Compound  Space group  Case  Functional  Remark  Result  measured
B2Ni2TiW  Pmn2_1, #31  -  r2SCAN meta-GGA  -  D_calc 10.06 g/cm3; decomposition energy ΔEd (compound minus competing phases) 35 meV/atom; cohesive energy 6.31 eV per atom; DOS(EF) 0.16 per eV per atom  -
BrCuTe2  P2_1/c, #14  -  r²SCAN+D4  -  energy of decomposition with release of solid Br 0.83 eV per Br atom; weight loss as bromine in the first decomposition step 20.0 %  -
H2Mn5O10  Cm, #8  -  PBE+U  -  average volume per atom 9.4 Å³/atom  -
Cl3GeRb  Pc, #7  -  HSE06 hybrid DFT  -  computed direct band gap 3.28 eV  Cl3GeRb (P21/m): optical gap 3.9 eV (powder, UV-visible absorption edge)
Cl6Cu3Mo  P31m, #157  -  r²SCAN+rVV10  -  D_calc 3.88 g/cm3; cohesive energy 3.44 eV per atom  -
I4STl6  P4/mnc, #128  -  r²SCAN+rVV10  -  enthalpy of formation -0.65 eV per atom  formation enthalpy -595.1 kJ/mol (298 K, EMF)
InPt2Th2  Cmmm, #65  -  r2SCAN meta-GGA  -  enthalpy of formation -1.12 eV per atom  -
BrO2PbSb  Cmcm, #63  -  r²SCAN+rVV10  -  D_calc 7.45 g/cm3; decomposition energy ΔEd (compound minus competing phases) -64 meV/atom; cohesive energy 4.01 eV per atom  -
O6Pb3W  C2, #5  -  r2SCAN meta-GGA  -  average volume per atom 16.2 Å³/atom  -
As2BaSr2  P-3m1, #164  -  the RPA on formation and cohesion (on PBEsol's orbitals)  -  cohesive energy in the random-phase approximation 3.35 eV per atom  -
MgReH9  R3  -  r2SCAN meta-GGA  -  average volume per atom 9.4 Å³/atom  -
Cl2H3O  C2/m, #12  -  r²SCAN+D4  -  enthalpy of formation -0.81 eV per atom  -
F6FeK2V  Fm-3m, #225  -  r2SCAN meta-GGA  -  D_calc 3.57 g/cm3; decomposition energy ΔEd (compound minus competing phases) 61 meV/atom; cohesive energy 4.52 eV per atom  -
Ge2InYb2  P4/mbm, #127  -  r2SCAN meta-GGA  -  D_calc 8.89 g/cm3; decomposition energy ΔEd (compound minus competing phases) -31 meV/atom; cohesive energy 3.56 eV per atom; DOS(EF) 0.88 per eV per atom  -
AsCa2  I4/mmm, #139  -  r2SCAN meta-GGA  -  net magnetization 0.00 Bohr magnetons per atom  -
Ca2LuO6Sb  R3, #146  -  r²SCANh  -  average volume per atom 13.0 Å³/atom  -
GdTe6V3  P-1, #2  -  r²SCAN+rVV10  -  enthalpy of formation -0.77 eV per atom  -
As2Ca2MgMn2O2  I4/mmm, #139  double counting: following, kelvin: 600  PBEsol+DMFT at 600 K  -  share of the density of states projected onto magnetic ions at the poorer edge of that gap 26 %  -
Cl2La  I4/mmm, #139  -  DFT (PBE)  -  enthalpy of formation -2.14 eV per atom  -
CsCuSCl5  C2/c  -  r²SCAN+rVV10  the magnetic order is undecided  net magnetization 0.00 Bohr magnetons per atom  -
Bi2O6TiZn  I4mm, #107  -  r²SCAN+rVV10  -  net magnetization 0.00 Bohr magnetons per atom  -
Ca7Cl2Se6  P4/mmm, #123  -  r²SCAN+rVV10  -  average volume per atom 26.5 Å³/atom  -
F3FeK  Cmmm, #65  -  PBEsol+U+V (U and V by linear response)  -  maximum local magnetic moment (PBEsol+U+V) 3.43 μB  -
Al(SeO3)Br·6H2O  R3c, #161  -  r²SCAN+rVV10  -  average volume per atom 9.6 Å³/atom  -